Computed values

* tetragonal Pb$_2$SnZnTe$_4$ (space group P4/mmm, no. 123), at p = 4 GPa: DFT-PBEsol density of states within about 0.2 eV of the Fermi energy 0.222 states/eV per atom
* BaZr4O9 (space group Pmmn): CHGNet 0.3.0 (machine-learned potential) V/N 15.9 Å³/atom
* monoclinic TaPtSe$_4$ (space group P2/m, no. 10), at p = 2 GPa: rev-vdW-DF2 theoretical energy band gap 0.00 eV
* monoclinic NiAg$_2$Cu$_2$Al$_5$ (space group Cm, no. 8): PET-OMat-S (machine-learned potential) (remark: without LO-TO splitting) highest phonon wavenumber at q = 0 (without LO–TO splitting) 355 cm-1
* cubic YbPt (space group Pm$\bar{3}$m, no. 221): DFT-HSE06 V/N 21.2 Å³/atom; vs measured: YbPt (Pnma): volume = 20.63 Å³/atom (diffraction)
* La2GeBr2 (space group P-3m1): HSE06+D3(BJ) V/N 31.7 Å³/atom
* SrMg2P2 (space group I4/mmm), on the lattice of BaMg2P2: DFT-PBEsol effective mass of electrons 0.29 m_e
* corundum-type Mg4Ta2O9 (space group P-3c1), P-3c1 order with 67% unlike pairs: DFT-HSE06 theoretical min. direct gap 5.585 eV
* Ag2Mo2O7 (space group P-1), +1% biaxial strain in the (100) plane: DFT-PBEsol V/N 13.5 Å³/atom; vs measured: unstrained Ag2Mo2O7 (P-1): volume = 13.36 Å³/atom (diffraction)
* trigonal SnZnSSe (space group P3m1, no. 156), biaxially strained by +1% in the (0001) plane: r2SCAN+rVV10 out-of-plane strain ε$_⊥$ for the (0001) orientation -0.684 %
* orthorhombic Li$_2$Al$_2$SeS$_3$ (space group Amm2, no. 38), 50% unlike-species pairs, P1 ordering: BLYP (remark: doubtful: it includes the strain energy of another functional's geometry) formation energy from the elements -1.28 eV atom⁻¹
* Ti2Cu3 (space group P4/nmm): DFT-r2SCAN density of states within about 0.2 eV of the Fermi energy 0.341 states/eV per atom, spin polarization around the Fermi energy -1.64 %, maximum local spin moment 0.361 μB